Calculated properties

TlFeBr3 (Immm, #71) / r2SCAN / net moment 0.00 μB per atom
Rb2Hg(SeO3)2 (R-3m, #166) / HSE06 / calculated least direct gap 3.76 eV
Rb2LiMoCl6 (R-3m, #166) / r2SCAN+U+rVV10 / energy of formation -1.90 eV per atom
SnBrF3 (P4/mbm) / r2SCAN+rVV10 / energy of formation -2.15 eV per atom
NaFeF4 (sodium tetrafluoroferrate) (C2/c, #15) / r2SCAN+U / density 3.43 g/cm³ [measured: NaFeF4 (NaNbO2F2 type, P21/c): density = 3.28 g/cm³ (single crystal, measured density)]
SmCrO3 (samarium chromite) (R-3c, #167) / PBE (remark: 4f moments left out) / largest atomic moment 2.23 μB / magnetisation 0.00 T / lead of parallel spins over the best other order -84 meV per magnetic atom
Hf2Ge2TeSe (P4/nmm) / r2SCAN / density 9.15 g/cm³ / energy above competing phases 22 meV/atom / cohesive energy 5.09 eV/atom / states at Fermi level 0.16 per eV per atom
β-lithium gallate / r2SCAN / volume 10.7 Å³ per atom [measured: volume = 10.75 Å³/atom (diffraction)]
CrVTcO6 (P4_2nm, #102) / r2SCAN+U / density 5.38 g/cm³ / energy above competing phases 15 meV/atom / states at Fermi level 0.12 per eV per atom
CsTaCl6 (cesium hexachlorotantalate) (P4/nmm, #129) / r2SCAN+rVV10 / energy of formation -1.90 eV per atom [measured: CsTaCl6 (phase not stated): formation enthalpy = -1410 kJ/mol (single crystal, 298 K)]
Zr3N2Se2Br2 (P-3m1, #164) / HSE06 / calculated least direct gap 1.80 eV
KMgCl3 (P4/mbm) / r2SCAN / energy of formation -2.21 eV per atom
SrLaMn2O6 (half-doped LSMO) (Fm-3m, #225) / r2SCAN / density 6.30 g/cm³ / energy above competing phases 5 meV/atom / cohesive energy 5.76 eV/atom / states at Fermi level 0.10 per eV per atom [measured: La0.5Sr0.5MnO3 (alloy, rhombohedral perovskite, R-3c): density = 6.24 g/cm³ (powder XRD Rietveld)]
Rb2TaCl4F2 (C2/m, #12) / r2SCAN+rVV10 / volume 25.2 Å³ per atom
TaRe (Fd-3m) / PBE / bulk modulus 280 GPa
Cs2KAuF6 (P4/m, #83) / HSE06 / calculated band gap 2.55 eV